{"compound": "(001)-oriented cubic Zr2C surface", "system": "7.0 Å thick film", "method": "r²SCAN", "nearest-neighbor distance averaged over all atoms [Å]": 2.259, "height difference between the highest and lowest nuclei in the film [Å]": 4.716, "shortest nearest-neighbor distance [Å]": 2.235}
{"compound": "MgIn2Po4", "space_group": "I-4, No. 82", "system": "neutral Po on the Mg site (PoMg), 35-atom cell, μi = μi(pure element)", "method": "r²SCAN", "remark": "doubtful", "E_f [eV]": 3.36}
{"compound": "La4YAu5", "space_group": "P4/mmm, No. 123", "method": "BEEF-vdW", "density of states within about 0.2 eV of the Fermi energy [states/eV per atom]": 0.944}
{"compound": "Sn3O4", "space_group": "P21/c", "system": "Sb substituting for Sn (3-fold site), 1 in 12", "method": "rVV10", "remark": "doubtful: the cell isn't fully relaxed", "calculated largest Eg near the Fermi energy [eV]": 1.375, "calculated ε(lowest unoccupied) − ε(highest occupied) [eV]": 0.000, "expt.": "Sn3O4 (P21/c): band gap = 2.46 eV (powder, nanostructure, UV-vis diffuse reflectance)"}
{"compound": "(110)-oriented Pd2AgSn surface", "space_group": "Fm-3m, No. 225", "system": "4.5 Å thick film", "method": "PBEsol", "surface formation energy [J/m^2]": 1.09}
{"compound": "CrCoGe", "space_group": "Cmcm, No. 63", "method": "PBEsol", "calculated E_gap [eV]": 0.00}
{"compound": "Ti6Al2O", "space_group": "P-3m1", "system": "(10-10) surface, 9.9 Å film", "method": "PBEsol", "surface formation energy [J/m^2]": 2.09}
{"compound": "Cu2HgSnTe4", "space_group": "I-42m, No. 121", "system": "W at the Sn position (WSn), 1 of 4 replaced", "method": "MACE-MPA-0 (machine-learned potential)", "ΔE_sub [eV]": 2.37}